Formula, Space group, System, experimental value, Functional, Remark, Result
Ba₂ZrHfO₆, P4/mmm, -, -, mBJ, doubtful, me* 0.64 mₑ
rutile tin(IV) oxide, -, -, "formation enthalpy -2.006 eV/atom (tetragonal, 298 K)", RPBE, doubtful: it includes the strain energy of another functional's geometry, formation energy from the elements -1.43 eV per atom
SnPtS₂Se₂, C2/m, "two-dimensional structure, number of layers: 1", -, PBE, -, computed lowest direct bandgap 1.256 eV
HfGe, P3̄m1, "As_Ge center, 12.5% As-doped", -, PBE, -, a-axis lattice constant 3.605 Å; lattice constant c 7.471 Å; mean dopant-site bond length (CN = 3) 2.531 Å; ΔV/V (per-atom volumes) 2.206 %
CuGaSSe, Cc, "V_Se⁰ center, 32-atom supercell at +0.75% (001) epitaxial strain ({001} in tetragonal indexing), pure-element chemical potentials", -, PBE, -, defect formation energy 2.28 eV
LiCuO, I4/mmm, -, "formation enthalpy -391.9 kJ/mol, or -1.354 eV/atom (powder, 298 K, oxide melt drop solution calorimetry)", r²SCAN, -, formation energy from the elements -1.30 eV per atom
layered perovskite KLaTiO₄(1 0 0) surface, -, d_slab = 7.6 Å, -, HSE06, -, ionization potential (IP) 5.43 eV
1T-hafnium(IV) sulfide, -, "N_S center, biaxial ε∥ = +3% on (0001), 8.33% N", -, PBE+D3(BJ), -, a-axis lattice constant 3.706 Å; lattice constant c 5.529 Å; mean dopant-site bond length (CN = 3) 2.059 Å; ΔV/V (per-atom volumes) -2.762 %
ε-elemental iron(0001) surface, -, d_slab = 9.6 Å, -, rSCAN, doubtful, DOS within ~0.2 eV of EF 1.613 states/eV per atom
SnZnS₂, R3m, "two-dimensional structure, number of layers: 1", -, PBE0@PBE, -, computed lowest direct bandgap 3.523 eV
monoclinic germanium monoarsenide, C2/m, "two-dimensional structure, 2-layer-thick film", -, rev-vdW-DF2, doubtful, cleavage energy Ecl 0.44 J/m²
CoCuAl₂, P4/mmm, -, -, MACE-MPA-0 (machine-learned potential), -, C44 101.4 GPa
hexagonal manganese monoantimonide(112̄0) surface, -, d_slab = 6.1 Å, -, PBE, -, net spin moment 1.74 μB per atom
HfPt₂SeTe₅, P3m1, "I_Te center (site 4 of 5), 1-in-20 replacement", -, PBE+D3(BJ), -, a-axis lattice constant 3.968 Å; lattice constant c 16.90 Å; mean dopant-site bond length (CN = 3) 2.795 Å; ΔV/V (per-atom volumes) 1.007 %
rock-salt BaSe, Fm-3m, "neutral Se interstitial, 32-atom cell", -, PBEsol, -, maximum host-atom displacement 2.238 Å
C49 titanium disilicide, Cmcm, -, -, LDA, -, DOS within ~0.2 eV of EF 0.270 states/eV per atom
corundum-type diindium trioxide(0001) surface, -, d_slab = 9.7 Å, -, PBEsol, -, surface energy per unit area 1.21 J/m²
Al5NP4, Imm2, "(100) surface, 3.7 Å film", -, HSE06@PBE, -, computed lowest direct bandgap 3.290 eV
TaNbW₂, P2/m, -, -, AM05, doubtful: it includes the strain energy of another functional's geometry, formation energy from the elements -0.06 eV per atom
Ga₂SeS, P3̄m1, "Ga_Se⁰ center (site 1 of 2), 48-atom host supercell", -, PBE+D3(BJ), -, average outward relaxation of the first-neighbor shell around the defect 0.279 Å; maximum host-atom displacement 0.680 Å
HfSnS₄, P3m1, "P_S center (site 3 of 4), 25% P-doped", -, LDA, -, computed energy gap between occupied and unoccupied states 0.000 eV
Mo2Se3Te, Pmn21, "neutral Te-on-Se antisite (site 2 of 3), 24-atom cell", -, PBE+D3(BJ), -, average outward relaxation of the first-neighbor shell around the defect 0.045 Å; maximum host-atom displacement 0.074 Å
Sn₂SeSO₈, -, two-dimensional structure, -, SCAN, doubtful, ionization potential (IP) 8.22 eV
Sn3S4Se2, C2/m, -, -, PET-MAD-S 1.6+D3(BJ) (machine-learned potential), -, lowest ω_opt(Γ) (< 0 if imaginary) 51.13 cm-1